Simulation summary

1. rhombohedral InSb3Te6 (R3m): HSE06+D3 calculated E_gap 0.00 eV
2. monoclinic NdMoBO6 (P21/c): HSE06 hybrid DFT (remark: 4f levels left out) calculated E_gap 5.04 eV
3. SrCaYBiO6 (P-1): G0W0 with spin-orbit coupling calculated E_gap 4.42 eV
4. ZrTe5 (Cmcm): r2SCAN meta-GGA calculated E_gap 0.00 eV; vs measured: band gap 0.04 eV (255 K, ARPES)
5. rhombohedral Ta3C (R-3m): GGA-PBEsol calculated E_gap 0.00 eV
6. tetragonal PbSn3 (P-4m2): r2SCAN+rVV10 calculated E_gap 0.00 eV
7. tetragonal BaGe2P2 (P42mc): HSE06 hybrid DFT calculated E_gap 1.25 eV
8. rhombohedral CoSn(BO3)2 (R-3): r2SCAN+U calculated E_gap 3.62 eV
9. Cu2ZnGeTe2S2 (Pmn21): HSE06 with spin-orbit coupling calculated E_gap 1.34 eV
10. zinc-blende cadmium sulphide: HSE06 hybrid DFT calculated E_gap 2.11 eV; vs measured: band gap 2.4 eV (sphalerite)
11. monoclinic cadmium arsenate (Cd3(AsO4)2) (P21/c): G0W0 with spin-orbit coupling calculated E_gap 4.20 eV
12. hexagonal AuBi (P63/mmc): HSE06 with spin-orbit coupling calculated E_gap 0.00 eV
13. tetragonal AgHg2InTe4 (I-42m): HSE06 hybrid DFT calculated E_gap 0.48 eV
14. Cu6Hg3Sb4S12 (R3): HSE06 hybrid DFT calculated E_gap 1.11 eV
15. monoclinic MgZn2S3 (Cc): DD-r2SCANH with spin-orbit coupling calculated E_gap 4.45 eV
16. trigonal BaBi2O6 (P-31m): HSE06 hybrid DFT calculated E_gap 2.85 eV; vs measured: band gap 1.93 eV (PbSb2O6 type)
17. orthorhombic Cs2CeO3 (Cmc21): HSE06+D3 calculated E_gap 4.09 eV
18. hexagonal PtTl (P63/mmc): r2SCAN+rVV10 calculated E_gap 0.00 eV
19. rhombohedral cobalt perchlorate (Co(ClO4)2) (R-3): r2SCAN meta-GGA calculated E_gap 1.84 eV
20. monoclinic CrCu47Sn16 (Cm): r2SCAN meta-GGA calculated E_gap 0.00 eV
21. orthorhombic Mg3ZnTe4 (Pmn21): DD-r2SCANH with spin-orbit coupling calculated E_gap 3.40 eV
22. monoclinic Sc3In2Se6 (C2/m): r2SCAN+rVV10 calculated E_gap 0.00 eV
23. rhombohedral AgSeCN (R3m): HSE06 hybrid DFT calculated E_gap 2.92 eV
24. orthorhombic ScPtAl (Pnma): r2SCAN meta-GGA calculated E_gap 0.00 eV
25. orthorhombic Tl2Cu2SnS4 (Ibam): HSE06 hybrid DFT calculated E_gap 1.04 eV; vs measured: band gap 1.4 eV (powder)
26. triclinic Sr5Ti5O13 (P-1): r2SCAN meta-GGA calculated E_gap 0.00 eV
27. tetragonal zircon BiVO4 (I41/amd): DD-r2SCANH with spin-orbit coupling calculated E_gap 3.96 eV
28. tetragonal lanthanum silver oxysulfide (LaAgOS) (P4/nmm): DD-RSH-CAM with spin-orbit coupling calculated E_gap 2.78 eV
29. Y6GeS4 (Cmcm): r2SCAN+rVV10 calculated E_gap 0.00 eV
30. DyAg2In (Fm-3m): r2SCAN meta-GGA (remark: 4f levels left out) calculated E_gap 0.00 eV
31. tetragonal CuHg2AlTe4 (I-4): HSE06 hybrid DFT calculated E_gap 1.02 eV
32. Cu8GeS6 (Pmn21): DD-r2SCANH with spin-orbit coupling calculated E_gap 1.62 eV